First-principles data

## Al4SiC4 (space group P63mc)
QSGW with the vertex results
QP energy gap at the vertex-corrected QSGW level: 2.59 eV
minimum direct band gap from QSGW with vertex corrections: 3.28 eV
experiment: band gap = 2.4 eV (hexagonal, single crystal, UV-Vis-NIR transmittance), smallest direct gap = 3.2 eV (hexagonal wurtzite-type Al4SiC4, phase modulated spectroscopic ellipsometry)

## Ge2TeSe (space group R-3m)
QSGW with the vertex results
QP energy gap at the vertex-corrected QSGW level: 0.56 eV
minimum direct band gap from QSGW with vertex corrections: 0.58 eV

## CsZn4P3 (space group P4/mmm)
QSGW with the vertex results
QP energy gap at the vertex-corrected QSGW level: 1.20 eV
minimum direct band gap from QSGW with vertex corrections: 1.20 eV

## ZnAlSbTe (space group R3m)
QSGW with the vertex results
QP energy gap at the vertex-corrected QSGW level: 2.40 eV
minimum direct band gap from QSGW with vertex corrections: 2.40 eV

## orthorhombic germanium(II) sulfide (space group Pnma)
QSGW with the vertex results
QP energy gap at the vertex-corrected QSGW level: 1.92 eV
minimum direct band gap from QSGW with vertex corrections: 1.96 eV
experiment: band gap = 1.8 eV (orthorhombic), smallest direct gap = 1.6 eV (single crystal, room-temperature absorption)

## HgTeSe2 (space group C2/m)
QSGW with the vertex results
QP energy gap at the vertex-corrected QSGW level: 0.95 eV
minimum direct band gap from QSGW with vertex corrections: 1.13 eV

## SrSiTeO6 (space group P312)
QSGW with the vertex results
QP energy gap at the vertex-corrected QSGW level: 7.33 eV
minimum direct band gap from QSGW with vertex corrections: 7.50 eV

## PZT 75/25 (space group I4mm)
QSGW with the vertex results
QP energy gap at the vertex-corrected QSGW level: 4.58 eV

## Ba3(PO4)2 (space group R-3m)
QSGW with the vertex results
QP energy gap at the vertex-corrected QSGW level: 9.36 eV
minimum direct band gap from QSGW with vertex corrections: 9.39 eV

## Hg2BeTe3 (space group Cmc21)
QSGW with the vertex results
QP energy gap at the vertex-corrected QSGW level: 1.46 eV
minimum direct band gap from QSGW with vertex corrections: 1.46 eV

## CrVO4-type indium orthovanadate
QSGW with the vertex results
QP energy gap at the vertex-corrected QSGW level: 5.86 eV
minimum direct band gap from QSGW with vertex corrections: 5.89 eV

## BiSbTe3 (space group P2/m)
QSGW with the vertex results
QP energy gap at the vertex-corrected QSGW level: 0.69 eV
minimum direct band gap from QSGW with vertex corrections: 0.69 eV

## Ag2CdSiSe2S2 (space group C2)
QSGW with the vertex results
QP energy gap at the vertex-corrected QSGW level: 2.13 eV
minimum direct band gap from QSGW with vertex corrections: 2.24 eV

## luzonite Ga3AlAs4
QSGW with the vertex results
QP energy gap at the vertex-corrected QSGW level: 1.86 eV
minimum direct band gap from QSGW with vertex corrections: 1.86 eV
experiment: Ga0.75Al0.25As (alloy, F-43m): band gap = 1.81 eV (film, 300 K, direct, reflectivity)

## rhombohedral Bi2Te3 (space group R-3m)
QSGW with the vertex results
QP energy gap at the vertex-corrected QSGW level: 0.76 eV
minimum direct band gap from QSGW with vertex corrections: 0.76 eV
experiment: band gap = 0.15 eV (tellurobismuthite), smallest direct gap = 0.18 eV

## In7AlAs8 (space group F-43m)
QSGW with the vertex results
QP energy gap at the vertex-corrected QSGW level: 0.81 eV